Calculations on the (101) MgSc₂Ge₂ surface (P4/mbm) (t_film = 12.0 Å) with GGA-PBEsol yield an E_vac − EF of 3.6 eV.
With TM, we obtain for Zr4AsSe5 (C2/m) a density of states N(E) averaged over approximately EF ± 0.4 eV of 0.393 states/eV per atom.
Calculations on an atomically thin sheet of MgMoF₆ (C2/m) (thickness of 2 layers) with vdW-DF-C09 yield a net magnetization of 0.2 μB/atom.
With HISS, we obtain for K₂MnCl₄Br₂ (I4/mmm) a theoretical band gap Eg of 1.5 eV.
With GGA-PBEsol, we obtain for MgRh₂Bi₄ (R3̄m) an enthalpy of formation of -0.2 eV/atom.
With GGA-PBEsol, we obtain for the (101̄0) Zr₂TiAl₃ surface (P6₃/mmc) (t_film = 9.3 Å) a surface energy of 1.7 J m-2.
Calculations on ScAl3N4 (Amm2) with HSE06 yield a theoretical largest energy gap near the Fermi level of 4.149 eV and a theoretical E_gap (HOMO-LUMO) of 4.149 eV.
Calculations on the neutral Va(O) defect (site 1 of 4) in SrGa₂B₂O₇ (Cmcm) (48-atom supercell, elemental reference states) with MS1 (remark: doubtful: it includes the strain energy of another functional's geometry) yield an E_form of 5.2 eV.
As measured, Sn3O4 (P21/c) has a band gap of 2.46 eV (powder, nanostructure, UV-vis diffuse reflectance). Calculations on the Co(Sn) defect (6-fold site) in Sn₃O₄ (P2₁/c) (substitution level 1/12) with rVV10 (remark: doubtful) yield a theoretical largest energy gap near the Fermi level of 0.548 eV.
Calculations on the Nb(Cd) defect in CdTe (with 25% niobium) with MS0 yield a total spin moment ms of the cell of 2.969 Bohr magnetons and a largest single-site spin moment (m_max) of 1.820 Bohr magnetons.
With r²SCAN, we obtain for the neutral Sn(In) defect (site 1 of 2) in YIn₂SnSe₄ (P2/m) (32-atom supercell, elemental reference states) an E_form of 0.1 eV.
With HSE12, we obtain for the (110) surface of Al2PSb (I-42d) (4.1 Å film) an EA of 3.4 eV.
With vdW-DF2, we obtain for the (112̄0) MgSc₂Se surface (R3̄m) (t_film = 5.4 Å) an E_vac − EF of 3.6 eV.
With r²SCAN, we obtain for SnCd₃Se₄ (I4̄2m) (remark: doubtful) a CBM effective mass of 0.81 m_e.
Calculations on Ir substituting for Zn in spinel ZnGa2O4 (Fd-3m) (1 in 4) with vdW-DF-C09 yield a total spin moment ms of the cell of 3 Bohr magnetons and a largest single-site spin moment (m_max) of 2.148 Bohr magnetons.
Calculations on an atomically thin sheet of ZrSnSe₄ (P2/m) (number of layers: 1) with r2SCAN+D3(BJ) yield an average distance from each atom to its closest neighbor of 2.690 Å, a thickness d from the bottommost to the topmost atom of 3.161 Å, a cell parameter a of 3.793 Å and a lattice constant b of 6.675 Å.
Calculations on the (101̄0) Sc₃Pd₂Ni surface (P3̄m1) (t_film = 3.9 Å) with r2SCAN+rVV10 yield an E_vac − EF of 2.9 eV.
Calculations on TaMn₄Al₃ (P4/mmm) with GGA-PBEsol yield a net magnetization of 0.7 μB/atom.
With r²SCAN, we obtain for In4GaAlSb6 (C2) a cell parameter a of 8.121 Å, a lattice constant b of 24.37 Å and a length of lattice vector c of 3.191 Å.
Calculations on ordered WSe₀.₅Te₁.₅ (Pm) with rVV10 yield a density of states N(E) averaged over approximately EF ± 0.2 eV of 0.232 states/eV per atom, a Hill shear modulus of 21.61 GPa, a VRH Young's modulus of 55.41 GPa and an isotropic Poisson ratio (VRH) of 0.282.
With r2SCAN+D3(BJ), we obtain for In₂Se₂S₃ (C2/m) a V/N of 25 Å³/atom.
Calculations on a neutral Rh vacancy in RhCoAl2 (Fm-3m) (32-atom cell, from the pure elements) with HSE06 (remark: doubtful: it includes the strain energy of another functional's geometry) yield an E_form of 2.9 eV.
With r²SCAN, we obtain for Ag₂HfP₂ (C2/m) (remark: doubtful: the average over energy may be far from the value at the Fermi level itself, and can even change the other way) a density of states N(E) averaged over approximately EF ± 0.4 eV of 0.111 states/eV per atom.
With r2SCAN+rVV10, we obtain for an atomically thin sheet of TiMnSe₄ (C2/m) (number of layers: 1) a net magnetization of 0.5 μB/atom.
Calculations on the Zr(Mg) defect in AlB2-type MgB₂ (P6/mmm) (substitution level 1/24) with r²SCAN yield a density of states N(E) averaged over approximately EF ± 0.4 eV of 0.202 states/eV per atom.
Calculations on Pt5Ga3 (Pbam) with HSE06 yield a theoretical band gap Eg of 0.0 eV.
With MACE-MPA-0+D3(BJ) (machine-learned potential), we obtain for the neutral Oᵢ defect in BiSbSe₃ (Pmn2₁) (40-atom supercell, elemental reference states) an E_form of -0.9 eV.
With r²SCAN, we obtain for the Zr(Ba) defect in BaCuSn (P4/nmm) (substitution level 1/8) an energy of substitution of 0.7 eV.
Calculations on Rb2PdF2Cl2 (Pmm2) with HSE06 (remark: doubtful) yield a theoretical largest energy gap near the Fermi level of 3.377 eV.
Calculations on the (110) Ir₂PdGa₃ surface (P4/mmm) (t_film = 8.2 Å) with HSE06 (remark: doubtful: it includes the strain energy of another functional's geometry) yield a surface energy of 1.6 J m-2.
With r²SCAN, we obtain for a (100) slab of Ti₃GaAl₂ (t_film ≈ 8 Å, surface ∥ parent {112}_tet) an E_vac − EF of 4.0 eV.
Calculations on MgIrLiZn (F222) with PET-OMAD-S (machine-learned potential) (remark: doubtful: the cell and its end members may not have kept one structure) yield an E_mix (ref. MgIrZn₂ and MgIrLi₂, both I4/mmm) of -42.30 meV/atom.